o-SiP: theory against experiment

Volume. Calculations give 21.92 Å³/atom with PET-OMATPES (a learned potential that was trained on r²SCAN), at its own relaxed structure and not DFT's, 20.77 Å³/atom with r²SCAN+D4, 19.45 Å³/atom with LDA, 21.77 Å³/atom with r²SCAN0, 23.26 Å³/atom with PBE0, 19.47 Å³/atom with SevenNet-0+D3(BJ) (machine-learned potential), 23.68 Å³/atom with PBE, 23.25 Å³/atom with HSE06, 20.99 Å³/atom with OFR2, 20.32 Å³/atom with PBEsol, 22.38 Å³/atom with BEEF-vdW, 21.82 Å³/atom with r2SCAN, 20.78 Å³/atom with r²SCAN+rVV10 and 22.03 Å³/atom with revTPSS. Measurements give 20.64 Å³/atom (293 K, diffraction).

Density. Calculations give 2.397 g/cm³ with r²SCAN+D3(BJ), 2.36 g/cm³ with r²SCAN+rVV10 and 2.5 g/cm³ with PBE+D3(BJ). Experiment gives 2.4 g/cm³ (powder).

Highest zone-center phonon (calculated without LO-TO splitting). Calculations give 553 cm⁻¹ with r²SCAN+rVV10. Experiment gives 554 cm⁻¹ (polarised Raman).